{"compound": "TiVO4(1 1 0) surface", "space_group": "C222_1", "system": "13.8 Å thick layer", "method": "r2SCAN", "ionization energy [eV]": 5.38}
{"compound": "Sr2SeBr2", "space_group": "R-3m", "system": "freestanding sheet, 3-layer slab", "method": "rVV10", "ionization energy [eV]": 6.74}
{"compound": "InP (indium phosphide)", "system": "thin film exposing the (110) face, thickness ~10 Å, Sb replacing the outermost P atoms", "method": "PBEsol", "ionization energy [eV]": 4.28}
{"compound": "Hg3STe2(1 0 0) surface", "space_group": "Imm2", "system": "11.2 Å thick layer", "method": "r²SCAN+D4", "ionization energy [eV]": 5.25}
{"compound": "YbF3 (ytterbium fluoride)", "space_group": "Pnma", "system": "(0 1 0) face, 10.1 Å thick layer", "method": "PBEsol", "remark": "4f levels left out", "ionization energy [eV]": 9.24}
{"compound": "Pb2CdS3", "space_group": "Immm", "system": "(100) surface, 8.0 Å film", "method": "HSE06@PBE", "ionization energy [eV]": 5.10}
{"compound": "CaZrO3 (calcium zirconate)", "space_group": "Cmcm", "system": "(0 1 0) face, 10.3 Å thick layer", "method": "TASK", "ionization energy [eV]": 2.83}
{"compound": "Ga5P2Sb3", "space_group": "Imm2", "system": "(100) surface, 6.2 Å film", "method": "PBEsol", "ionization energy [eV]": 4.93}
{"compound": "ordered In0.8Ga0.2As0.4Sb0.6(1 0 0) surface", "space_group": "Imm2", "system": "6.7 Å thick layer", "method": "PBEsol", "ionization energy [eV]": 4.65}
{"compound": "Ba2CaSeO6(1 1 0) surface", "space_group": "Fm-3m", "system": "8.7 Å thick layer", "method": "r2SCAN", "ionization energy [eV]": 5.22}
{"compound": "Pb2CdSnSe4(11-20) surface", "space_group": "R3m", "system": "8.4 Å thick layer", "method": "LDA", "ionization energy [eV]": 4.94}
{"compound": "CdSe (cadmium selenide)", "space_group": "P4_2/mnm", "system": "(1 0 1) face, 11.2 Å thick layer", "method": "PBEsol", "ionization energy [eV]": 5.74, "expt.": "CdSe (P63mc): ionisation energy 6.62 eV (photoemission)"}
{"compound": "Sr2V2O7 (strontium pyrovanadate)", "system": "thin film exposing the (110) face, thickness t ≈ 12 Å (ordered-cell indices), S substitution at the outermost O sites", "method": "SOGGA", "ionization energy [eV]": 6.31}
{"compound": "NiAsO4(1 1 0) surface", "space_group": "I4_1md", "system": "13.2 Å thick layer", "method": "HSE06", "ionization energy [eV]": 8.61}
{"compound": "ordered W0.2Mo0.8Se2", "space_group": "Cm", "system": "freestanding sheet, 1-layer-thick film", "method": "HSE06+D3(BJ)", "ionization energy [eV]": 5.68}
{"compound": "Cs2PbF2Cl2(1 0 0) surface", "space_group": "I4/mmm", "system": "4.9 Å thick layer", "method": "r²SCAN+SOC", "ionization energy [eV]": 5.83}
{"compound": "gamma-tellurium dioxide(1 0 0) surface", "system": "4.3 Å thick layer", "method": "HISS", "ionization energy [eV]": 7.33}
{"compound": "ordered Cd0.5Hg0.5S(0 1 0) surface", "space_group": "Pmc2_1", "system": "7.2 Å thick layer", "method": "PBEsol+D3(BJ)", "ionization energy [eV]": 5.89}
{"compound": "GaAlSe3", "system": "freestanding sheet", "method": "PBEsol", "ionization energy [eV]": 6.09}
{"compound": "VPt2SSe5", "space_group": "Cm", "system": "freestanding sheet, 2-layer slab", "method": "HSE06+D3(BJ)", "remark": "doubtful: this k-mesh is coarse for a metal", "ionization energy [eV]": 5.76}
{"compound": "Ga3NP2(1 0 0) surface", "space_group": "I-4m2", "system": "5.5 Å thick layer", "method": "SCAN", "ionization energy [eV]": 5.24}
{"compound": "BaCaPb(1 0 1) surface", "space_group": "P4/nmm", "system": "4.4 Å thick layer", "method": "r2SCAN", "ionization energy [eV]": 2.46}
{"compound": "MgHgTe2", "space_group": "P3m1", "system": "(11-20) surface, 4.6 Å film", "method": "PBEsol", "ionization energy [eV]": 5.61}
{"compound": "Hf2TiSiC4(11-20) surface", "space_group": "P3m1", "system": "8.5 Å thick layer", "method": "PBEsol", "ionization energy [eV]": 3.65}
{"compound": "Pb2CdSeTe2(0 1 0) surface", "space_group": "Imm2", "system": "9.3 Å thick layer", "method": "r2SCAN", "ionization energy [eV]": 4.63}
{"compound": "CdS", "space_group": "P42/mnm", "system": "(101) surface, 10.7 Å film", "method": "LDA", "ionization energy [eV]": 6.16, "expt.": "CdS (P63mc): ionisation energy 7.21 eV"}
{"compound": "CsCu2Cl2I(1 0 0) surface", "space_group": "P2_1/m", "system": "21.2 Å thick layer", "method": "PBEsol", "ionization energy [eV]": 4.49}
{"compound": "ordered In0.8Ga0.2As(1 0 0) surface", "space_group": "I-4", "system": "9.5 Å thick layer", "method": "PBEsol+D3", "ionization energy [eV]": 4.63}
{"compound": "CaMnOS(1 0 0) surface", "space_group": "Cmc2_1", "system": "5.6 Å thick layer", "method": "PBEsol", "remark": "not the ground state", "ionization energy [eV]": 3.45}
{"compound": "BiSb2GaSe6", "space_group": "Cm", "system": "sheet, 2 layers", "method": "LDA", "remark": "doubtful", "ionization energy [eV]": 5.69}
{"compound": "Sr2CuOsO6", "space_group": "I4/m", "system": "(100) surface, 5.3 Å film", "method": "r²SCAN+D3(BJ)-ATM", "ionization energy [eV]": 4.60}
{"compound": "In2Al3Sb5", "space_group": "I-4m2", "system": "(100) surface, 4.5 Å film", "method": "HISS", "ionization energy [eV]": 5.53}